4H(a)-TaSe2 was studied in r²SCAN+D3(BJ), where its mean atomic volume equals 22.0 Å^3/atom. In experiments on TaSe2 (P63/mmc), the volume is 21.58 Å³/atom (diffraction).

rhombohedral CsRb2Au3As2 (space group R-3m) was studied in PBEsol+D3 (remark: doubtful), where its electron effective mass equals 0.35 m₀.

Within DFT-r2SCAN, AlN (space group F-43m) (+2% biaxial strain in the (001) plane) is found to have a mean atomic volume of 10.6 Å^3/atom. In the lab, unstrained AlN (P63mc) shows a volume of 10.43 Å³/atom (diffraction).

tetragonal PtCu (space group P4/mmm) was studied in DFT (LDA), where its calculated band gap equals 0.00 eV.

cubic MgTa3C (space group Pm-3m) was studied in PET-MAD-S 1.6 (machine-learned potential), where its polycrystalline longitudinal sound velocity equals 4.939 km s⁻¹, its polycrystalline transverse sound velocity equals 2.515 km s⁻¹ and its elastic Debye temperature θD equals 333.5 K.

Within DFT-r2SCAN, cubic ordered Mg0.75Cd0.25S (space group P-43m) is found to have a mean electronic dielectric constant ε∞ of 4.132, a n_avg (long-wavelength limit, mean over directions) of 2.033 and a Δn (ne − no) of 0.000.

Within DFT-r2SCAN, tetragonal Ba3SiSe5 (space group I4/mcm) is found to have a lowest optical phonon frequency at Γ (imaginary shown as negative) of 37.43 cm^-1, a mean electronic dielectric constant ε∞ of 5.445, a n_avg (long-wavelength limit, mean over directions) of 2.333 and a Δn (ne − no) of 0.036.

Within AM05, monoclinic Sn2PbSiO8 (space group C2/m) (remark: doubtful: the gap is so narrow that the bands may be inverted) is found to have a hole eff. mass (directional harmonic avg.) of 1.621 m₀.

Within SevenNet-0 (machine-learned potential), trigonal In3NPAs (space group P3m1) is found to have a ΔHf of 0.06 eV per atom.

Within DFT-PBEsol, monoclinic Cu2NiPbO4 (space group P2/m) (with the lattice vectors of Cu2NiSnO4) is found to have a lowest optical phonon frequency at Γ (imaginary shown as negative) of 39.18 cm^-1.

trigonal TaNb2W3C3 (space group P3m1) was studied in AM05, where its DOS near EF (about ±0.2 eV) equals 0.354 states/eV per atom.

orthorhombic Ba2Al3NiGe4 (space group C222) was studied in DFT-r2SCAN (remark: doubtful: it relaxed to a cell whose proportions differ from the given one's by over 8%), where its mean atomic volume equals 22.6 Å^3/atom.

Al5P3As2 (space group C2) was studied in MACE-MPA-0 (machine-learned potential), where its compression modulus equals 93 GPa.

GaAs (sheared by +1.5% between the [110] and [001] axes) was studied in DFT-r2SCAN, where its energy difference ΔE with respect to the unstrained lattice equals 0.952 meV atom⁻¹ and its shear stress equals 0.899 GPa.

Within DFT-PBEsol, In2Al2As3P (space group Amm2) is found to have a calculated band gap of 0.83 eV.

Within CAM-B3LYP, monoclinic Ba2AgAuO4 (space group C2/m) is found to have a mean atomic volume of 18.1 Å^3/atom.